Computed values

In2Te5 [I4/m]
functional: DFT-PBEsol
cell volume per atom: 33 Å³ per atom
measured: In2Te5 (C2/c): volume = 35.19 Å³/atom (diffraction)

h-ZrRuP [P-62m, #189]
functional: MACE-MPA-0 (machine-learned potential)
E_form: -1.1 eV/atom

CaPd2As2 [I4/mmm], neutral As-on-Ca antisite, 25-atom cell, from the pure elements
functional: optB88-vdW
formation enthalpy: 3.7 eV

SrCrO4(001) surface [P2_1/c, #14], thickness t = 10.3 Å
functional: DFT-PBE
remark: doubtful
computed minimum vertical band gap: 2.373 eV